r²SCAN gives Y3Ni2Ge3 (Cmcm) a calculated density of 6.58 g cm⁻³, a signed distance to the hull of all other phases (positive above) of -8 meV atom⁻¹, a cohesive energy per atom of 5.04 eV/atom and a DOS at E<sub>F</sub> of 0.30 per eV per atom.
DD-r2SCANH with spin-orbit coupling gives tetragonal calcium orthogermanate (No. 142) a calculated energy gap of 6.6 eV.
HSE gives monoclinic Li<sub>2</sub>In<sub>2</sub>SiS<sub>6</sub> (No. 9) a calculated minimum direct energy gap of 3.25 eV and a calculated E<sub>gap</sub> with SO coupling of 3.24 eV. Experiment gives Li2In2SiS6 (Cc) a band gap of 3.61 eV (powder).
the study of doping limits (r2SCAN, against HSE06's band edges) predicts that LiLaSe2 (R-3m) has an n-type doping limit below the conduction band minimum of -0.28 eV, a p-type pinning level E<sub>pin</sub> − E<sub>VBM</sub> of 0.92 eV and a lower of the n-type and p-type doping limits of -0.28 eV.
r2SCAN+rVV10 gives rhombohedral Li<sub>6</sub>ZnPb (No. 166) a mean atomic volume of 17 A^3/atom.
r²SCAN gives calcium metagermanate perovskite(011) surface (No. 62) a surface energy per unit area of 1.2 J/m^2.
r2SCAN+rVV10 gives monoclinic BaMgIn<sub>11</sub> (No. 12) a particle elongation (Gibbs–Wulff construction) of 1.03, a Wulff shape flatness of 1.079, a dominant facet family's share of the equilibrium crystal shape (ECS) area of 23 %, a Wulff-averaged surface energy of 0.56 J/m^2, a formation energy of a 5-nanometer particle of -0.053 eV/atom and a degree of sphericity of the equilibrium crystal habit of 0.96.
r²SCAN predicts that tetragonal Ti<sub>2</sub>N<sub>2</sub>F(001) surface (No. 139) has a surface energy per unit area of 0.9 J/m^2.
r²SCAN predicts that cubic Gd<sub>3</sub>Al (No. 221) has a magnetization M of 5.8 μ_B/atom.
r²SCAN gives rhombohedral Pr<sub>3</sub>Th<sub>5</sub>As<sub>8</sub> (No. 166) a formation energy of -1.7 eV/atom.
r²SCAN predicts that orthorhombic Hf<sub>4</sub>GeC<sub>2</sub> (No. 63) has a rigidity modulus of 112 GPa and a Young's modulus of elasticity of 279 GPa.
DD-RSH-CAM with spin-orbit coupling predicts that BeZnSi2P4 (I-4) has a calculated E<sub>g</sub>^dir − E<sub>g</sub> (DD-RSH-CAM) of 0.00 eV.
HSE predicts that SrReN3 (C2/c) has a calculated energy gap of 3.0 eV.
r²SCAN predicts that triclinic MnTaO<sub>4</sub>(001) surface (No. 2) has a surface energy per unit area of 0.8 J/m^2.
r²SCAN predicts that a Cl<sub>i</sub> center in MnP-type iridium monosilicide (No. 62) has a ΔV<sub>rel</sub>(Cl_i) of 30.1 Å^3 and a difference in total cell magnetic moment (with minus without one interstitial Cl atom) of 0.00 Bohr magnetons.
r2SCANh predicts that monoclinic Zn<sub>16</sub>Hf<sub>7</sub>OsO<sub>32</sub> (No. 12) has a calculated energy gap of 2.0 eV.
BEEF-vdW, on RPBE's structures predicts that the (001) surface of CaRh4P3 (P4/mmm) has a BEEF-vdW-computed energy of adsorption for CO of -1.14 eV.
r²SCAN gives orthorhombic Ba<sub>4</sub>Y<sub>2</sub>Cu<sub>6</sub>NiO<sub>15</sub> (No. 65) a mean atomic volume of 13 A^3/atom.
r²SCAN gives triclinic LiGeTe<sub>2</sub> (No. 2) a high-frequency dielectric constant ε<sub>∞</sub> (r2SCAN) of 8.61.
r²SCAN gives orthorhombic Sr<sub>2</sub>Pt<sub>2</sub>Cd(112) surface (No. 71) a surface energy per unit area of 0.7 J/m^2.
r²SCAN gives triclinic Ge<sub>8</sub>Te<sub>7</sub>S (No. 2) a high-frequency dielectric constant ε<sub>∞</sub> (r2SCAN) of 15.44.
HSE gives triclinic Hg<sub>2</sub>CdO<sub>2</sub>(SeO<sub>4</sub>) (No. 2) a calculated minimum direct energy gap of 2.73 eV and a calculated E<sub>gap</sub> with SO coupling of 2.66 eV.
r²SCAN predicts that delafossite LaCuO<sub>2</sub> (No. 166) has a formation energy of -2.5 eV/atom.
r²SCAN gives a neutral C vacancy in Hf4Al3C6 (P63/mmc) (C-rich) an E<sub>f</sub> of 2.0 eV.
r²SCAN gives RbSn4O8 (I4/m) a rigidity modulus of 34 GPa and a Young's modulus of elasticity of 92 GPa.
r²SCAN gives rhombohedral Ba<sub>3</sub>Ir<sub>2</sub>O<sub>9</sub> (No. 166) a B<sub>0</sub> of 104 GPa.
G0W0@r2SCAN, with the vacuum from r2SCAN gives orthorhombic bismuth metasilicate(310) surface (No. 36) (remark: about 1.4 eV less on a face of like energy) a G0W0 electron affinity of the most stable surface of 3.31 eV and an E<sub>vac</sub> − E<sub>VBM</sub> (G0W0, lowest-energy surface) of 7.81 eV.
r²SCAN predicts that tetragonal ScTiSb (No. 129) has a formation energy of -0.8 eV/atom.
r2SCAN0 predicts that rhombohedral Mg<sub>8</sub>Sc<sub>15</sub>RhO<sub>32</sub> (No. 166) has a calculated density of 3.76 g cm⁻³ and a signed distance to the hull of all other phases (positive above) of 44 meV atom⁻¹.
r²SCAN predicts that tetragonal ThPt<sub>2</sub>Al<sub>2</sub>(100) surface (No. 129) has a surface energy per unit area of 1.4 J/m^2.
r2SCAN+rVV10 predicts that orthorhombic Cd<sub>2</sub>ZnTe<sub>3</sub> (No. 44) has a calculated density of 5.77 g cm⁻³ and a cohesive energy per atom of 2.49 eV/atom.
r2SCAN+rVV10 predicts that triclinic Bi<sub>24</sub>ZrSb<sub>7</sub>S<sub>48</sub> (No. 1) has a calculated density of 6.07 g cm⁻³, a signed distance to the hull of all other phases (positive above) of 46 meV atom⁻¹, a cohesive energy per atom of 3.36 eV/atom and a DOS at E<sub>F</sub> of 0.09 per eV per atom.